Calculated properties

- VTe$_{2}$ [#187]: r2SCAN+rVV10 largest spin moment on one atom 1.262 μB
- NaMgSb [#129]: rSCAN calculated band gap 1.46 eV
- YScSe$_{2}$ [#166]: GGA-PBEsol resistivity times mean free path, ρλ (mean over directions) 10.81 10⁻¹⁶ Ω m², resistivity times mean free path, ρλ (in the basal plane) 10.95 10⁻¹⁶ Ω m², resistivity times mean free path, ρλ (along c) 10.56 10⁻¹⁶ Ω m², Poisson's ratio (Hill average) 0.309, longitudinal speed of sound in a polycrystal 4.968 km/s, transverse speed of sound in a polycrystal 2.611 km/s
- BaZrO$_{3}$ [#148]: HSE06+BSE binding energy of the lowest direct exciton 0.618 eV, energy of the lowest bright exciton 5.405 eV, refractive index at 589 nm with excitons 2.082
- CoSi$_{2}$ [#140]: HSE06 volume 11.7 Å³ per atom; vs lab value: CoSi2 (Fm-3m): volume 12.87 Å³/atom (diffraction)
- cubic SrF2 [Fm-3m]: AFQMC bulk modulus 77 GPa; vs lab value: bulk modulus 69.1 GPa (isothermal, piston-cylinder compression)
- Ti$_{3}$AlN$_{4}$ [#221]: GGA-PBEsol volume 9.1 Å³ per atom
- KRbAgRhF$_{6}$ [#216]: DD-r2SCANH calculated band gap 5.57 eV
- Y$_{4}$NiCu$_{3}$ [#123]: TM density of states within about 0.2 eV of the Fermi level 0.710 states/eV per atom
- Sr$_{2}$MgH$_{6}$ [#164]: HSE06 volume 12.0 Å³ per atom
- Cu$_{2}$ZnHfS$_{4}$ [#121], biaxially strained by +1.6% in the (001) plane: PBEsol+U volume 19.2 Å³ per atom
- PdSnSe$_{3}$ [#12]: rVV10 hole mass (harmonic mean over directions) 1.327 m_e, shear modulus (Hill average) 11.94 GPa, Young's modulus (Hill average) 31.70 GPa, Poisson's ratio (Hill average) 0.327